ordered SnS0.5Se1.5, 2D sheet, same cell size and shape as Mo2SSe3 | PBEsol (remark: doubtful) | density of states within about 0.2 eV of the Fermi level: 0.321 states/eV per atom
PtTe2, sheet | r2SCAN | ionization potential: 4.9 eV
cuprite red copper oxide | PBE+U | volume: 14 Å³ per atom [experimental value: volume = 12.96 Å³/atom (diffraction)]
Ba2SbTaO6 (space group P4/mmm) | MS2 (remark: doubtful: it includes the strain energy of another functional's geometry) | formation energy: -2.6 eV per atom
ordered Zr0.5Hf0.5Si (space group Pmmm) | PBEsol | formation energy: -0.6 eV per atom
MnAl3O6 (space group R3) | PBEsol | density: 4.308 g/cm³ | mean distance to the nearest neighbour: 1.878 Å | lattice constant a: 4.848 Å | lattice constant c: 13.17 Å | mean distance from the Mn site to its 6 nearest neighbours: 2.010 Å
Ga3YN4 (space group P-43m) | PBEsol | volume: 13 Å³ per atom
HgZnS2 (space group P3m1), P3m1 order with 38% unlike pairs | PET-OMat-S (machine-learned potential) | volume: 23 Å³ per atom
ZrWAs2O2 (space group Cm) | PBE | formation energy: -1.2 eV per atom
C (carbon), 2D sheet | LDA | work function: 4.5 eV
Mg3HgSTe3 (space group Pmm2), +1% [100] uniaxial strain | PBEsol | calculated band gap: 1.1 eV
Ge2Si3C3Sn2 (space group P3m1) | rVV10 | density of states within about 0.2 eV of the Fermi level: 0.152 states/eV per atom